{"compound": "LiIn5Cl6", "space_group": "C2/m", "method": "r2SCAN+rVV10 shifted to the HSE06 gap", "zero-frequency electronic refractive index": 2.50, "high-frequency relative permittivity": 6.26, "refractive index at a wavelength of 589 nm": 3.19, "optical anisotropy Δn in the long-wavelength limit": 0.447, "refractive-index anisotropy at 589 nm": 1.409, "direct optical absorption onset E_onset at 1 μm⁻¹ [eV]": 1.98}
{"compound": "Ca2IrPtAl4", "space_group": "Amm2", "method": "DFT-r2SCAN", "⟨V_Bader⟩(Ca) [Å³]": 14.2, "⟨V_Bader⟩(Ir) [Å³]": 40.5, "⟨V_Bader⟩(Pt) [Å³]": 38.7, "⟨V_Bader⟩(Al) [Å³]": 13.2}
{"compound": "TiWFe4", "space_group": "F-43m", "method": "DFT-r2SCAN", "unscreened Drude plasma energy [eV]": 3.62, "lowest plasmon energy [eV]": 9.64, "solar energy absorption of an opaque layer [%]": 39, "T_lum (film thickness 10 nm) [%]": 14, "average interband ε₂ between 800 and 2500 nm": 49}
{"compound": "C2H15MgNO11S", "space_group": "P-1", "method": "r2SCAN+rVV10", "E_hull [meV per atom]": 35, "cohesion energy [eV/atom]": 4.11, "calculated density [g/cm³]": 1.87}
{"compound": "Ce2CoRu", "space_group": "Pmmn", "method": "DFT-r2SCAN", "Bader partial charge averaged over Ce sites [e]": 0.97, "Bader partial charge averaged over Co sites [e]": -0.81, "Bader partial charge averaged over Ru sites [e]": -1.13}
{"compound": "Sr4PtAu", "space_group": "P4/mmm", "method": "DFT-r2SCAN", "450 nm reflectance [%]": 51, "550 nm reflectance [%]": 78, "633 nm reflectance [%]": 69, "650 nm reflectance [%]": 68}
{"compound": "VNiRuGe", "space_group": "I-4m2", "method": "DFT-r2SCAN", "n(V 3d) per atom summed over filled states": 3.9, "occupied V 3d band centre relative to EF [eV]": -2.51, "n(Ni 3d) per atom summed over filled states": 8.8, "occupied Ni 3d band centre relative to EF [eV]": -2.53, "n(Ru 4d) per atom summed over filled states": 7.5, "occupied Ru 4d band centre relative to EF [eV]": -3.19}
{"compound": "Np2AmO6", "space_group": "P-3m1", "method": "DFT-r2SCAN", "m(Np) [Bohr magnetons]": 2.45, "m(Am) [Bohr magnetons]": 5.16}
{"compound": "CePdSb2", "space_group": "P4/nmm", "method": "DFT-r2SCAN", "largest magnetic moment from the spin density integrated over an atomic sphere [Bohr magnetons]": 0.94}
{"compound": "TlAgBiCl6", "space_group": "C2", "method": "r2SCAN+rVV10 shifted to the HSE06 gap", "zero-frequency electronic refractive index": 2.71, "high-frequency relative permittivity": 7.34, "refractive index at a wavelength of 589 nm": 1.65, "optical anisotropy Δn in the long-wavelength limit": 1.112, "refractive-index anisotropy at 589 nm": 0.559, "direct optical absorption onset E_onset at 1 μm⁻¹ [eV]": 0.88}
{"compound": "Eu2Sc2Ge2O", "space_group": "I4/mmm", "method": "DFT-r2SCAN", "magnetization [T]": 1.08, "spin polarization ratio at the Fermi level [%]": 28}
{"compound": "BaLaAgSe2S", "space_group": "Cmcm", "method": "r2SCAN+rVV10", "G-modulus [GPa]": 27.5, "Young modulus [GPa]": 69.6, "Poisson's ratio (μ)": 0.27, "calculated density [g/cm³]": 5.80, "incompressibility K [GPa]": 49.6, "AU": 0.29}
{"compound": "Ba(AsF6)F", "space_group": "P-1", "method": "DFT-r2SCAN", "linear pressure coefficient of Eg [meV/GPa]": -73.6, "computed change in band gap per unit volumetric strain [eV]": 2.20, "computed hydrostatic deformation potential of the lowest direct gap (dE/d ln V) [eV]": 2.20, "incompressibility K [GPa]": 29.9}
{"compound": "Ba2SrGa2Si2", "space_group": "Immm", "method": "DFT-r2SCAN", "optical dielectric constant (real part, 633 nm)": 8.2, "imaginary part of the dielectric function at 633 nm": 15}
{"compound": "strontium hydride (SrH2)", "space_group": "P63/mmc", "method": "DFT-r2SCAN", "linear pressure coefficient of Eg [meV/GPa]": 25.4, "computed change in band gap per unit volumetric strain [eV]": -0.97, "computed hydrostatic deformation potential of the lowest direct gap (dE/d ln V) [eV]": 1.13, "incompressibility K [GPa]": 38.3, "experiment": "bulk modulus 42.4 GPa (extrapolated to zero pressure from above about 7 GPa, at room temperature, by x-ray diffraction under compression, on a powder)"}
{"compound": "CaCuZnSn2", "space_group": "I-4m2", "method": "DFT-r2SCAN", "ΔEf [eV/atom]": -0.30}
{"compound": "BaB2Se4", "space_group": "Cc", "method": "r2SCAN+rVV10", "effective electron mass at 11° to the a direction [mₑ]": 0.92, "b-axis electron effective mass [mₑ]": 1.3, "effective electron mass at 11° to the ab-plane normal [mₑ]": 2.3}
{"compound": "ZrCoIrGa", "space_group": "F-43m", "method": "DFT-r2SCAN", "optical dielectric constant (real part, 633 nm)": 14, "imaginary part of the dielectric function at 633 nm": 12}
{"compound": "Pd8Sb2P", "space_group": "C2/m", "system": "121Sb Mössbauer parameters", "method": "DFT-r2SCAN", "δ(Sb) relative to InSb [mm/s]": 1.71, "Sb Mössbauer quadrupole coupling constant e²qQ [mm/s]": -2.31, "antimony electric field gradient (Vzz) [×10²¹ V/m²]": 5.27, "η of the EFG at Sb": 0.74}
{"compound": "SrAgP", "space_group": "P63/mmc", "method": "DFT-r2SCAN", "compression modulus [GPa]": 62}
{"compound": "SrPtAu", "space_group": "Imma", "method": "DFT-r2SCAN", "strontium electric field gradient (Vzz) [×10²¹ V/m²]": 0.54, "η of the EFG at Sr": 0.36, "Sr NQCC (absolute value) [MHz]": 3.97, "position of the highest-frequency peak in the strontium NQR spectrum [MHz]": 0.655}
{"compound": "Rh4Ir4Pt5", "space_group": "I4/m", "method": "DFT-r2SCAN", "optical dielectric constant (real part, 633 nm)": -31, "imaginary part of the dielectric function at 633 nm": 30}
{"compound": "Sc2Ag2Zn15", "space_group": "R-3m", "method": "DFT-r2SCAN", "spectral width of the hyperbolic regime [eV]": 0.00, "average interband ε₂ between 800 and 2500 nm": 46}
{"compound": "GaRhMoO6", "space_group": "P42nm", "method": "DFT-r2SCAN", "bulk-to-shear modulus ratio": 2.64, "speed of longitudinal sound waves [km s⁻¹]": 7.34, "transverse sound velocity [km s⁻¹]": 3.68, "mean sound speed [km s⁻¹]": 4.13, "T_Debye [K]": 560, "amorphous limit of the lattice thermal conductivity [W/(m·K)]": 1.7}
{"compound": "MgNbNi4", "space_group": "F-43m", "method": "DFT-r2SCAN", "450 nm reflectance [%]": 59, "550 nm reflectance [%]": 62, "633 nm reflectance [%]": 53, "650 nm reflectance [%]": 54}
{"compound": "Pd2GeSi", "space_group": "Pmn21", "method": "DFT-r2SCAN", "density of states at the Fermi energy [per eV per atom]": 0.25}
{"compound": "manganese(II) tetrafluoroborate (Mn(BF4)2)", "space_group": "C2/m", "method": "r2SCAN+U+rVV10 shifted to the HSE06 gap", "zero-frequency electronic refractive index": 1.40, "high-frequency relative permittivity": 1.95, "refractive index at a wavelength of 589 nm": 1.40, "optical anisotropy Δn in the long-wavelength limit": 0.029, "refractive-index anisotropy at 589 nm": 0.030, "Vd": 130}
{"compound": "Ba8HfTi7O24", "space_group": "I4mm", "method": "DFT-r2SCAN", "ab-plane hole mass [mₑ]": 1.1}
{"compound": "K2TlCu2Cl6", "space_group": "C2/m", "method": "r2SCAN+U+rVV10", "volume [Å³/atom]": 28.3}
{"compound": "Th2OsI2", "space_group": "R-3m", "method": "r2SCAN+rVV10", "density of states at the Fermi energy [per eV per atom]": 0.22}
{"compound": "IrTe2", "space_group": "P-3m1", "method": "r2SCAN+rVV10", "elastic modulus c11 [GPa]": 134, "elastic modulus c12 [GPa]": 78.1, "elastic modulus c13 [GPa]": 34.7, "elastic modulus c33 [GPa]": 67.6, "elastic modulus c44 [GPa]": 25.8, "elastic modulus c14 [GPa]": -9.5}
{"compound": "Rh3Ga2Al", "space_group": "P4/mmm", "method": "DFT-r2SCAN", "G-modulus [GPa]": 89.2, "Young modulus [GPa]": 235, "Poisson's ratio (μ)": 0.32, "calculated density [g/cm³]": 9.81, "incompressibility K [GPa]": 214, "AU": 0.07}